| Formula | Space group | System | Method | Remark | Result | measured |
|---|---|---|---|---|---|---|
| InSc₅YN₇ | Cm | - | DD-RSH-CAM | - | computed maximum gap around the Fermi energy 1.772 eV; computed highest occupied to lowest unoccupied eigenvalue gap 1.772 eV | - |
| 3R β-CuCNS | R3m | Ni on the Cu site, 1-in-8 replacement | r2SCAN | - | computed maximum gap around the Fermi energy 1.758 eV; computed highest occupied to lowest unoccupied eigenvalue gap 0.000 eV | CuCNS (β, R3m): optical gap 3.6 eV (p-type, absorption edge at 345 nm, diffuse reflectance) |
| 1T-PtS2 | P-3m1 | - | HSE06 | - | computed maximum gap around the Fermi energy 1.349 eV; computed highest occupied to lowest unoccupied eigenvalue gap 1.349 eV | band gap 0.95 eV (layer-type structure) |
| stannite Cu2CdSnSe4 | I-42m | Sc substituting for Cu, 1 in 10 | PBE0 | doubtful | computed maximum gap around the Fermi energy 0.725 eV | undoped Cu2CdSnSe4 (I-42m): band gap 0.96 eV |
| VY₂O₅ | C2/c | N on the O site (site 2 of 5), 1-in-20 replacement | PBEsol | doubtful | computed maximum gap around the Fermi energy 2.702 eV | - |
| CuLaS₂ | P2₁/c | As on the S site (3-fold site), 1-in-16 replacement | PBEsol | - | computed maximum gap around the Fermi energy 0.979 eV; computed highest occupied to lowest unoccupied eigenvalue gap 0.000 eV | - |
| Ga₄In₃P₇ | R3m | Ge on the Ga site (site 4 of 4), 1-in-12 replacement | r2SCAN | doubtful: the k-mesh, or the interpolation on it, may be too coarse | computed maximum gap around the Fermi energy 0.495 eV | - |
| AlGa₂InAs₄ | Pmm2 | neutral Al on the In site, 32 atoms per supercell | r²SCAN+D4 | - | computed maximum gap around the Fermi energy 1.101 eV; computed highest occupied to lowest unoccupied eigenvalue gap 1.101 eV | - |